DFT results

[HISS] Cu2ZnGeTe4 [I-4]: calculated band gap = 1.03 eV
[optB88-vdW] Al2B3P4Sb [R3m, #160] (remark: doubtful: it includes the strain energy of another functional's geometry): E_f = -0.18 eV/atom
[r2SCAN] MgY2Zn [Fm-3m, #225]: λe-ph = 0.503, mean free path of electrons at 300 K = 2.564 nm
[optPBE-vdW] Gd3GaC [Pm-3m]: cell volume per atom = 23.8 Å3/atom
[GW (G₀W₀@r2SCAN)] NaAg2BiBr6 [R3, #146]: calculated band gap = 3.88 eV
[PBEsol0] Ga5N3As2 [R3m], -2% biaxial strain in the (10-10) plane: cell volume per atom = 14.7 Å3/atom
[PBEsol] Mg2Zn3O5 [Imm2, #44]: bulk modulus = 134 GPa
[LDA] MgZrRuRh [P4mm, #99]: cell volume per atom = 15.5 Å3/atom
[DD-RSH-CAM] InPS4 [I-4, #82], +1.5% strain along [001], no Poisson relaxation: calculated minimum direct energy gap = 4.161 eV [lab value: unstrained InPS4 (I-4): band gap 3.44 eV]
[RS-DDH] Al3PAs2 [I-4m2]: calculated band gap = 2.08 eV
[HISS] ScMoCr4 [F-43m, #216]: cell volume per atom = 13.2 Å3/atom
[r2SCAN] B5N3PAs [Imm2]: electron effective mass = 0.34 m₀